TaNb3AsP3 [Pmm2] by DFT (PBEsol) → atomic volume 15.9 Å3/atom
VAu₄ [C2/m] by BEEF-vdW → atomic volume 17.9 Å3/atom
germanium diselenide (GeSe₂) [P4₁2₁2] by r2SCAN-L → atomic volume 27.9 Å3/atom
VN2F4 [P-1] by r2SCAN+D3(BJ) → atomic volume 15.2 Å3/atom
Mg4Mn4Sn3Ge [I4mm] by DFT (PBEsol) → atomic volume 18.0 Å3/atom
ScInS₂ [R3m], biaxial ε∥ = -1.2%, (0001) plane by BLYP → atomic volume 24.4 Å3/atom
layered hexagonal MgMoN₂, +0.8% [112̄0] uniaxial strain by PET-OMat-S+D3(BJ) (machine-learned potential) → atomic volume 9.6 Å3/atom; vs measured: unstrained MgMoN2 (P63/mmc): volume = 9.68 Å³/atom (298 K, diffraction)
BeZn3S4 [P-43m], -0.8% uniaxial strain along [001] by DFT (PBEsol) → atomic volume 17.8 Å3/atom